Within DFT-r2SCAN, tetragonal Fe4PtPd2Ni3(110) in P4mm (5.5 Å slab) is found to have a surface energy of 2.09 J/m².
A freestanding sheet of monoclinic RuInI6 in C2 (1-layer) was studied in N12-SX, where its net moment equals 0.12 μB per atom.
Within LDA (VWN), a freestanding sheet of hexagonal ZrSe2 in P6_3mc (1-layer) is found to have a calculated band gap of 0.43 eV. When ZrSe2 (P-3m1) is measured, the band gap is 1.1 eV (film, doped, 1 layer, 300 K, ARPES).
A neutral Si-on-In antisite in Cr6InSi in Pm-3 (32-atom cell, from the pure elements) was studied in DFT (LDA) (remark: doubtful: it includes the strain energy of another functional's geometry), where its defect formation energy equals -2.22 eV.
Within DFT (LDA), the (0001) surface of Ca3Mg4 in P63/m (10.9 Å film) (remark: doubtful: it includes the strain energy of another functional's geometry) is found to have a surface energy of 0.73 J/m².
HfTeSCl2 in Cm was studied in r2SCAN+D3(BJ), where its onset of strong absorption (10 per μm) equals 1.928 eV, its reflectance at 589 nm equals 27.42 %, its refractive index at 589 nm equals 2.964, its extinction coefficient at 589 nm equals 0.788, its refractive index at 193 nm equals 1.927 and its extinction coefficient at 193 nm equals 1.011.
rhombohedral Mo3Co3Al2(10-10) in R32 (6.0 Å slab) was studied in SOGGA, where its density of states within about 0.2 eV of the Fermi level equals 1.181 states/eV per atom.
hexagonal ZrPt3(0001) (20.8 Å slab) was studied in DFT-r2SCAN, where its surface energy equals 1.99 J/m².